Computed values

Formula; Symmetry; expt.; Theory; Shear modulus μ [GPa]; E [GPa]
Cu2BeGeS4; I-42m; -; r²SCAN; 44; 113
Li2TiO2; P31m; -; r²SCAN; 86; 204
Al3Ti4Ta2NbO20; Pnc2; -; r²SCAN; 94; 249
Ti2FeNiSn2; P-4m2; -; r²SCAN; 56; 146
SrAu2Ge2; I4/mmm; -; r²SCAN; 29.2; 78
PdSiS; P2_13; -; r2SCAN+rVV10; 71; 181
CaCo2GeO6; R-3; -; r2SCAN+rVV10; 78; 196
elpasolite Cs2NaScF6; -; -; r²SCAN; 22; 56
NiP2; Pnnm; -; PBEsol; 92; 232
Ti2ZnAl3; Cmmm; -; r²SCAN; 86; 207
InZr2TaO8; P-1; -; r²SCAN; 106; 274
Na2SnS3; C2/m; -; r2SCAN+rVV10; 32; 77
NaLiPbSnBi6; P2_1/m; -; r2SCAN+rVV10; 12; 32
RbBaYWO6; P4/nmm; -; r²SCAN; 83; 208
PrNdTe2; P4/mmm; -; r2SCAN+rVV10; 25; 67
CrVO4; Imma; -; r2SCAN+U; 86; 216
GaGe4As; P3m1; -; r2SCAN+rVV10; 52; 127
In3TaSe4; I-43m; -; r2SCAN+rVV10; 8; 22
Rb4Li6Mg5H7F13; Pmmm; -; r2SCAN+rVV10; 47; 112
GaV2O4F; C2/m; -; r2SCAN+U; 46; 121
ScHS; I4_1md; -; r²SCAN; 86; 206
Pt5Te6; R-3m; -; r2SCAN+D4; 31; 80
La4Sn3GeO14; R-3m; -; r²SCAN; 86; 223
FeAl3O6; R3; -; r2SCAN+U; 139; 351
Sc10TaNb9O40; C2; -; r²SCAN; 94; 244
MoAlB MAB phase; Cmcm; shear modulus = 151.2 GPa (layered orthorhombic MoAlB, ceramic, 300 K, resonant ultrasound spectroscopy), Young's modulus = 372.9 GPa (layered orthorhombic MoAlB, ceramic, 300 K, resonant ultrasound spectroscopy); r²SCAN; 155; 378
Sc20Zr7N26; R3m; -; r²SCAN; 167; 399
LiNiO2; I4_1/amd; -; r2SCAN+U; 95; 234
La2Cu3Ga5; P4mm; -; r²SCAN; 47; 120
Cu7SnS8; F-43m; -; r²SCAN; 23; 63
RhB; P6_3/mmc; -; r²SCAN; 114; 304
NaCr3Te3; P6_3/m; -; r²SCAN; 13; 33